Computed values

ordered Ge0.5Si0.5O2 (I41md, no. 109), (110) surface, 8.6 Å thin film by DFT (PBE) -> electron affinity (EA) 5.39 eV
SnS2 (Fd-3m), (001) surface, 5.2 Å film by HSE06@PBE -> electron affinity (EA) 4.30 eV; vs experiment: SnS2 (2H polytype, hexagonal layered, P-3m1): electron affinity = 4.16 eV (single crystal, (001) face, 300 K, IPES and XPS secondary electron cut-off)
MgCd3S2Te2 (R3m, no. 160), (11-20) surface, 4.3 Å thin film by DFT (PBEsol) -> electron affinity (EA) 3.55 eV
BiSbTe3 (R3m, no. 160), 2D sheet, 1 layer thick by DFT-LDA (remark: doubtful) -> electron affinity (EA) 4.51 eV
ordered InP0.5As0.5 (I-42d, no. 122), (110) surface, 8.4 Å thin film by DFT-LDA -> electron affinity (EA) 4.02 eV
ordered PtS0.5Se1.5 (P2/m, no. 10), 2D sheet, 1 layer thick by r2SCAN+D3(BJ) -> electron affinity (EA) 4.42 eV
InS, sheet by HSE06@PBE -> electron affinity (EA) 4.45 eV
thallium indium iodide TlIn2I3, 2D sheet by r2SCAN meta-GGA -> electron affinity (EA) 2.50 eV
tungsten sulfide WS2, neutral missing S atom in a sheet, supercell of 36 atoms at an in-plane biaxial strain of +1.2% by HSEsol -> electron affinity (EA) 4.28 eV
InSb-I, (110) surface, 9.1 Å thin film by HSE06 hybrid DFT -> electron affinity (EA) 3.57 eV; vs experiment: electron affinity = 4.59 eV (single crystal, (110) face, photoelectric threshold minus gap)
bismuth iridium niobium sulfide BiIr2NbS8, neutral missing Ir atom (site 2 of 2) in a sheet, 36-atom simulation cell by DFT (PBEsol) -> electron affinity (EA) 5.52 eV
ordered Mg0.5Zn0.5O (C2/m, no. 12), (010) surface, 4.6 Å thin film by DFT-LDA -> electron affinity (EA) 4.79 eV